r²SCAN gives MgZnCdO3 (space group Cm) an atomic volume of 13 Å^3/atom.
GGA-PBEsol gives HfSnO4 (space group P21212) an atomic volume of 12 Å^3/atom.
RPBE predicts that NbTaTe₈ (space group P422) has an atomic volume of 32 Å^3/atom.
PET-OMat-S (machine-learned potential) gives S₅Se₃Sn₄ (space group R3m) an atomic volume of 26 Å^3/atom.
rVV10 gives Bi₄GeSnTe₈ (space group C2/m) an atomic volume of 35 Å^3/atom.
PET-OMat-S+D3(BJ) (machine-learned potential) gives AsGa₅Sb₄ (space group I4̄) an atomic volume of 28 Å^3/atom.
GGA-PBEsol predicts that BiHfLiO₆Ti (space group R3) has an atomic volume of 12 Å^3/atom.
MEAM (force field) predicts that Pt2Mo-type VNi2 (space group Immm) (remark: doubtful: it relaxed to a cell whose proportions differ from the given one's by over 8%) has an atomic volume of 12 Å^3/atom. Experimentally, it has a volume of 11.57 Å³/atom (diffraction).